1. BaCuAs in P-6m2, No. 187: HSE06 calculated direct band gap 1.279 eV
2. CaLaAsTe in R3m, No. 160: WC calculated direct band gap 1.271 eV
3. K2LaYO4 in P2/m, No. 10: vdW-DF3-opt2 calculated direct band gap 3.534 eV
4. Mg2ScTaO6 in R3, No. 146, +1.5% isotropic strain within the (0001) plane: HSE06 calculated direct band gap 6.226 eV
5. ordered Cd0.5Zn0.5Se in Pmn21, No. 31: HSE03 calculated direct band gap 1.640 eV [experimental value: Cd0.5Zn0.5Se (alloy, F-43m): band gap 2.1 eV (experimental value quoted from Adachi's 2009 compilation)]
6. ordered Mg0.5Zn0.5O in P-4m2, No. 115, -2% isotropic strain within the (001) plane: HSE06 calculated direct band gap 3.425 eV [experimental value: Mg0.5Zn0.5O (alloy, P63mc): band gap 4.5 eV (film)]
7. SrYF5 in P-1: HSE06 calculated direct band gap 7.845 eV
8. La6MoO12 in R-3, No. 148, at 8 GPa: PBEsol calculated direct band gap 2.416 eV
9. CsZnBiF6 in P312, No. 149, (10-10) biaxial strain, ε_∥ = -1.5%, ε_⊥ = 0: evGW0@PBEsol calculated direct band gap 8.061 eV
10. InNbO4 in P2/c: GW (G₀W₀@HSE06) calculated direct band gap 5.482 eV
11. gamma-P3N5, under uniaxial strain of -3% in the [100] direction: AM05 calculated direct band gap 3.304 eV
12. BeCdSnSiP4 in I-4, No. 82: HISS calculated direct band gap 2.412 eV